Computed values

## MgZn4SeTe4 (Imm2)
DFT-LDA results
remark: doubtful: it includes the strain energy of another functional's geometry
formation energy from the elements: -0.53 eV/atom

## Ni4Ag (Immm)
BLYP results
electronic DOS in a window of about ±0.4 eV centered on the Fermi energy: 1.445 states/eV per atom
degree of spin polarisation around E_F: -57.34 %
largest local magnetic moment (spin contribution): 0.580 μB

## Sc4PAs3 (Cmmm)
r2SCAN meta-GGA results
maximum distance from As to its first-shell neighbors: 2.746 Å

## CdTl4P4S (R3m), fixed CdIn4P4S cell
PET-OMAD-S (machine-learned potential) results
remark: without LO-TO splitting
highest phonon wavenumber at q = 0 (without LO–TO splitting): 338 cm-1

## ZrPd6Pt2 (Immm)
r2SCAN+SOC results
average volume per atom: 15.5 A^3/atom

## Cd2HgZn3O6 (P3m1), fixed Mg2HgZn3O6 cell
CAM-B3LYP results
calculated E_g: 3.26 eV

## Ba2MgTe2F2 (P-4m2)
PBE0 results
remark: without LO-TO splitting
highest phonon wavenumber at q = 0 (without LO–TO splitting): 308 cm-1

## Cs2LiGaCl6 (Fm-3m), under an applied pressure of 1 GPa
PET-MAD-S 1.6 (machine-learned potential) results
average volume per atom: 25.1 A^3/atom

## CdZn2SeTe2 (P3m1)
DFT (PBEsol) results
formation energy from the elements: -0.43 eV/atom

## BeCdSi2As4 (I-4)
DFT (PBEsol) results
softest optical mode frequency at q = 0 (negative if unstable): 70.66 cm-1

## cubic BAs (F-43m), +1.5% uniaxial strain along [001]
HISS results
remark: without LO-TO splitting
highest phonon wavenumber at q = 0 (without LO–TO splitting): 736 cm-1
observed: unstrained BAs (zinc blende, F-43m): highest zone-centre phonon = 698 cm⁻¹ (single crystal, 294 K, Raman spectroscopy)

## PbSe2 (I4/mcm)
BEEF-vdW results
average volume per atom: 28.6 A^3/atom

## HgNi (Pm-3m)
vdW-DF2 results
remark: without LO-TO splitting
highest phonon wavenumber at q = 0 (without LO–TO splitting): 126 cm-1

## W2Al3 (P4/m)
DFT (PBEsol) results
average volume per atom: 15.0 A^3/atom

## Cd2AsBr (I-42d)
r2SCAN meta-GGA results
harmonic average of the effective mass of holes over crystal directions: 0.846 m_0

## V3Al (P4/mmm), -1.6% biaxial strain in the (100) plane
DFT (PBEsol) results
electronic DOS in a window of about ±0.2 eV centered on the Fermi energy: 0.755 states/eV per atom
⟨v_F⟩: 2.735 10⁵ m/s
strain energy E_s: 5.981 meV/atom
mean in-plane stress σ_∥ (positive = tensile): -4.420 GPa

## TiVGe (Ima2)
MACE-MPA-0 (machine-learned potential) results
formation energy from the elements: -0.37 eV/atom

## MgHg3S2Te2 (Amm2)
DFT (PBEsol) results
remark: without LO-TO splitting
highest phonon wavenumber at q = 0 (without LO–TO splitting): 303 cm-1

## LiAgAl2Se4 (I-4)
r2SCAN meta-GGA results
harmonic average of the effective mass of holes over crystal directions: 1.442 m_0

## Ge2Si (Imm2), uniaxial strain ε = -4.5% along [001]
DFT (PBEsol) results
average volume per atom: 21.3 A^3/atom

## Sn2Sc2Te5 (P-3m1)
r2SCAN+rVV10 results
softest optical mode frequency at q = 0 (negative if unstable): 34.06 cm-1

## full-Heusler MnRu2Sb
DFT (PBEsol) results
average volume per atom: 14.6 A^3/atom

## LaCo2Ge2 (I4/mmm)
HSE06 hybrid DFT results
average volume per atom: 16.8 A^3/atom

## 9R-BaRuO3, uniaxial strain ε = -0.8% along [0001]
r2SCAN meta-GGA results
lattice parameter along the a axis: 5.764 Å
lattice constant c: 21.38 Å
crystal density: 6.957 g cm⁻³
average nearest-neighbour interatomic distance: 2.166 Å
d_min(Ru–first shell): 1.970 Å
maximum distance from Ru to its first-shell neighbors: 2.001 Å
observed: unstrained BaRuO3 (R-3m): a = 5.755, c = 21.621 Å (diffraction)